First-principles data

## cubic BaZrO3 [Pm-3m, cubic]
HSE06@PBE results
calculated energy gap: 5.06 eV
experiment: band gap = 5.3 eV (cubic perovskite)

## ordered Hf0.5Zr0.5N [P-6m2, hexagonal], +1.6% strain applied along the [1-100] axis
GGA-PBEsol results
DOS near E_F (about ±0.2 eV): 0.254 states/eV per atom
energy difference ΔE with respect to the unstrained lattice: 4.102 meV atom⁻¹
axial stress under uniaxial loading (tensile positive): 7.244 GPa

## hcp Ag [P63/mmc, hexagonal], +1% strain along the [0001] axis, no transverse cell relaxation
GGA-PBE results
lowest optical-branch frequency at the BZ center (negative for an imaginary mode): 62.33 1/cm

## cubic PbHfO3 [Pm-3m, cubic], relaxed from Pm-3m
GGA-PBE results
unit-cell parameter a: 4.164 Å
density ρ: 9.976 g/cm3
mean nearest-neighbour (NN) spacing: 2.254 Å
minimum Pb–neighbor distance d_min: 2.944 Å

## ordered Ge0.7Si0.3 [R3m, rhombohedral], +4.5% strain along the [0001] axis, no transverse cell relaxation
HSE06 results
remark: doubtful: the step to a band edge, which was taken from another method's bands, may not hold here
calculated energy gap: 0.54 eV

## rock salt AgBr [Fm-3m, cubic], at 4 GPa
r²SCAN results
temperature of fusion (T_fus): 769.1 K
experiment: AgBr (bromargyrite, Fm-3m) at ambient pressure: melting point = 430 °C

## fcc Fe [Fm-3m]
GGA-PBE results
remark: not the ground state; doubtful
DOS near E_F (about ±0.2 eV): 1.482 states/eV per atom
C11: 338.2 GPa
C12: 148.6 GPa
Poisson's ratio from the Hill-averaged bulk and shear moduli: 0.227
longitudinal wave speed c_L in a polycrystal: 6.740 km s⁻¹
experiment: C11 = 154 GPa (γ (fcc), single crystal, 1428 K, adiabatic, approximate), C12 = 122 GPa (γ (fcc), single crystal, 1428 K, adiabatic, approximate); Fe (Im-3m): Poisson's ratio = 0.28 (welded); Fe (phase not stated): longitudinal speed of sound = 5950 m/s, or 5.95 km/s (polycrystal, 293 K, isotropic, unbounded solid)

## FeCo2Pt3Ni2 [P4mm, tetragonal]
GGA-PBEsol results
enthalpy of formation: -0.04 eV/atom

## MgZnO2 [Cm], Cm order with 56% unlike pairs
LAK results
remark: doubtful: it includes the strain energy of another functional's geometry
enthalpy of formation: -2.38 eV/atom

## AgTlTe [Pnma, orthorhombic]
GGA-PBE results
remark: doubtful
electron band mass: 0.18 m_e

## In3Ag5O4 [C2/m, monoclinic]
GGA-PBE results
cell volume per atom: 20.4 Å³/atom

## MgZn2O3 [P3m1, trigonal]
rigid-ion Morse (force field) results
cell volume per atom: 11.8 Å³/atom

## Cs4ZrSnI12 [R-3m, rhombohedral], +0.75% biaxial strain parallel to (11-20)
GGA-PBE results
electron band mass: 0.48 m_e

## InGa2AlSb4 [R3m, rhombohedral], +2% biaxial strain parallel to (11-20)
LAK results
energy difference ΔE with respect to the unstrained lattice: 7.653 meV atom⁻¹
average in-plane stress (tensile positive): 1.899 GPa

## Co2Pd2Mn [R3m, rhombohedral], -1.2% biaxial strain parallel to (0001)
GGA-PBEsol results
spin polarization around the Fermi energy: -24.53 %
average in-plane stress (tensile positive): -3.861 GPa

## Li2IrO3 [C2/m]
GGA-PBEsol results
cell volume per atom: 12.7 Å³/atom

## SiGeO4 [I41md], +2% uniaxial strain along [001], other dimensions held
rigid-ion Morse (force field) results
remark: without LO-TO splitting
top zone-centre optical mode: 999 1/cm

## TaMo5N6 [Cm, monoclinic]
r²SCAN results
DOS near E_F (about ±0.4 eV): 0.500 states/eV per atom

## α-quartz SiO2, (0001) in-plane biaxial strain of +3%, no out-of-plane cell relaxation
non-SCC DFTB (tight binding) results
energy difference ΔE with respect to the unstrained lattice: 4.945 meV atom⁻¹
average in-plane stress (tensile positive): 2.022 GPa

## Heusler MnFe2Ge
GGA-PBEsol results
remark: not the ground state
DOS near E_F (about ±0.2 eV): 1.041 states/eV per atom
average electron speed at the Fermi level: 1.348 10⁵ m/s
spin polarization around the Fermi energy: 93.96 %
largest local magnetic moment (spin contribution): 2.576 Bohr magnetons

## MoReS4, sheet
rSCAN results
DOS near E_F (about ±0.2 eV): 0.563 states/eV per atom

## TlKMnF4 [I4mm, tetragonal]
GGA-PBEsol results
m_h* (harmonic average over directions): 1.156 m_e
largest local magnetic moment (spin contribution): 4.433 Bohr magnetons

## α′-CoFe
GGA-PBE results
remark: without LO-TO splitting
top zone-centre optical mode: 240 1/cm

## trigonal Se [P3221, trigonal]
PBE+D3(BJ) results
C33: 101.1 GPa
C44: 39.08 GPa
experiment: C33 = 74.1 GPa, C44 = 18.3 GPa (at room temperature, on a single crystal)